Calculated properties

r²SCAN predicts that TiPt4Al (Cmmm) (+3% biaxial strain in the (001) plane) has a density of states within about 0.2 eV of the Fermi level of 0.396 states/eV per atom, an energy relative to the unstrained cell of 13.87 meV/atom and a mean in-plane stress, positive in tension of 4.670 GPa.
PET-OMat-S (machine-learned potential) gives C15 TiCr2 (under +2.25% shear between [001] and [110]) (remark: without LO-TO splitting) a top optical phonon of 414 cm⁻¹.
GLLB-SC gives CdI2-type silicon(IV) sulfide a calculated band gap of 2.57 eV.
HSE predicts that Cd3ZnTe4 (#38) has a lowest optical phonon at the zone centre (negative if imaginary) of 31.97 cm⁻¹.
r²SCAN gives CsNa2CuO2 (#139) a mean electron mass of 0.54 electron masses.
SCAN0 gives Be2SnGeP4 (I-4) (on the lattice of Be2SnSiP4) a calculated band gap of 2.36 eV.
HSE gives Rh3Pt3Au2Zn4 (#139) a volume of 14.5 Å³ per atom.
SevenNet-0 (machine-learned potential) gives wurtzite gallium monophosphide (#186) (under 2 GPa pressure) a volume of 20.3 Å³ per atom. Measurements on GaP (F-43m) at ambient pressure find a volume of 20.24 Å³/atom (diffraction).
HSE predicts that In2Ga4NP4As (#1) (-1% biaxial strain parallel to (100)) has a lattice constant a of 6.658 Å, a lattice constant b of 6.611 Å, a lattice constant c of 7.358 Å, a density of 4.915 g/cm³, a mean distance to the nearest neighbour of 2.226 Å and a shortest distance from As to its first shell of neighbours of 2.395 Å.
GGA-PBEsol predicts that Cs2ZrBr5I (#107) (+1.6% biaxial strain parallel to (100)) has a volume of 37.4 Å³ per atom.
GGA-PBEsol gives NbRhPtZn (I-4m2) a density of states within about 0.2 eV of the Fermi level of 0.423 states/eV per atom, a mean Fermi velocity of 3.336 10⁵ m/s, a shear modulus (Hill average) of 80.34 GPa, a Young's modulus (Hill average) of 216.4 GPa, an elastic constant C11 of 282.6 GPa and an elastic constant C12 of 222.9 GPa.
r2SCAN+SOC gives Ga2AlIn2N5 (R3m) an energy of formation of -0.52 eV per atom.